At the PW91 level, CSiO4 (No. 216) shows an electron effective mass of 0.64 m_e. According to PBE+D3(BJ), In3GaP4 (P-43m) has an E_form of -0.25 eV atom⁻¹. According to PBE0@PBE, Na2SO (No. 157) ((0001)-plane biaxial strain: -1%) has a calculated Eg of 3.11 eV. According to RPBE, LaY (P-6m2) (at 4 GPa) has an electronic DOS in a window of about ±0.2 eV centered on the Fermi energy of 1.443 states/eV per atom. At the revPBE level, TiW2 (Cmmm) (+1.5% biaxial strain in the (001) plane) shows an electronic DOS in a window of about ±0.2 eV centered on the Fermi energy of 1.017 states/eV per atom, an E(ε) − E(0) of 6.920 meV atom⁻¹ and a mean in-plane stress σ∥ (positive = tensile) of 4.263 GPa. According to DFT (PBE), CrSi2 (chromium disilicide) (No. 181) ((0001)-plane biaxial strain: -2.25%) has a lowest zone-center optical phonon frequency (negative if imaginary) of 205.6 cm⁻¹. At the r2SCAN meta-GGA level, BaMgTe2O7 (No. 40) (+3% axial strain in the [100] direction) shows an E(ε) − E(0) of 7.497 meV atom⁻¹ and a uniaxial stress σ (positive in tension) of 5.780 GPa. At the r2SCAN meta-GGA level, Ta3Ni8Al (No. 160) shows a volume of 12.4 A^3/atom. Measurements on Na3BN2 (P21/c) find a volume of 13.87 Å³/atom (diffraction). At the PET-OMat-S (machine-learned potential) level, Na3BN2 (No. 14) shows a volume of 14.1 A^3/atom. According to MACE-MPA-0 (machine-learned potential), Y2AlGaO6 (No. 146) has an E_form of -3.11 eV atom⁻¹. At the optB88-vdW level, HfSSe (C2/m) (+1.5% shear strain between [010] and [001]) shows a lowest zone-center optical phonon frequency (negative if imaginary) of 51.72 cm⁻¹. According to RPBE, Sr2HfSnO6 (No. 123) (pressure: 4.5 GPa) has a calculated smallest valence-to-conduction band gap at the same k-point of 2.989 eV. According to DFT (PBE), Pb2ZrTiO6 (lead zirconate titanate 50/50) (No. 160) has a lattice parameter along the a axis of 5.777 Å, a unit cell dimension c of 14.40 Å, a volumetric mass density of 7.778 g cm⁻³, a ⟨dNN⟩ of 2.063 Å and a shortest interatomic distance involving Pb of 2.466 Å. According to DFT (PBEsol), Sn2W2Se5Te3 (No. 156) has an electronic DOS in a window of about ±0.4 eV centered on the Fermi energy of 0.320 states/eV per atom. According to SCAN, WReSe2Te2 (No. 156) (remark: doubtful: it includes the strain energy of another functional's geometry) has an E_form of -0.05 eV atom⁻¹. At the DFT (PBE) level, Al4PAs3 (No. 25) (remark: doubtful: it includes the strain energy of another functional's geometry) shows an E_form of -0.53 eV atom⁻¹.